Calculations on cubic SrMoO3 [Pm-3m] with hybrid DFT (HSE06) yield a Poisson's ratio (Voigt–Reuss–Hill average) of 0.304, a polycrystalline longitudinal elastic wave velocity vl of 7.328 km/s, a transverse sound velocity vt of the polycrystalline aggregate of 3.889 km/s and an elastic Debye temperature θD of 560.0 K. Experiment gives SrMoO3 (Pm-3m) a Debye temperature of 510 K (polycrystal, 89% dense, from elastic constants, ultrasonic pulse-echo sound speeds).
Calculations on NaFeAlH6 [P312] (+1.5% biaxial strain in the (0001) plane) with hybrid DFT (HSE06) yield a cell volume per atom of 9.2 Å³ per atom.